Formula  Symmetry  System  Method  Remark  Calculated band gap [eV]  lab value
ordered Cd₀.₅Hg₀.₅Se  P3m1  -  PW91  -  0.00  -
GeBiInSe4  -  sheet  HSE06@PBE  -  1.10  -
Fe₃Co₃Si₂  R3m  -1% (0001) biaxial strain  DFT (LDA)  -  0.00  -
ordered In₀.₈Al₀.₂As  Cm  -3% [010] uniaxial strain  WC  -  0.00  -
PbFCl  F4̄3m  -  revTPSS  -  3.95  PbFCl (P4/nmm): band gap 5.2 eV (single crystal, reflection spectroscopy)
PbZn₅SeTe₅  P3m1  -  HSE06@PBE  doubtful: the step to a band edge, which was taken from another method's bands, may not hold here  0.88  -
HfPtSSe₃  P3m1  -  r2SCAN+rVV10  -  0.18  -
K₅NaS₃  P6̄2m  at the lattice parameters of K₅NaSe₃  DFT-PBE  -  1.22  -
6H-CdI₂  P3̄m1  +3% (0001) biaxial strain  HSE06@PBE  -  2.95  unstrained CdI2 (phase not stated): band gap 3.5 eV
Co₃Cu₃Cd₂N₂  P4̄m2  +1.6% (001) biaxial strain  DFT-PBE  -  0.00  -
CoNiO2  P4/mmm  -  DFT-PBE  not the ground state  0.00  -
Pb₂Si₃C₅  R3m  at the lattice parameters of Sn₂Si₃C₅  DFT-PBEsol  -  0.00  -
Pb2ZrTiO6  R3m  -  rSCAN  -  2.90  -
ordered ZnGe₀.₅Si₀.₅N₂  P2₁  -2% [100] uniaxial strain  HSE06@PBE  -  3.94  -
WMo  Cmmm  on the lattice of TaMo  DFT-r2SCAN  -  0.00  -
Y₂PCl₃  P4/mmm  +1.5% (100) biaxial strain  rSCAN  -  0.00  -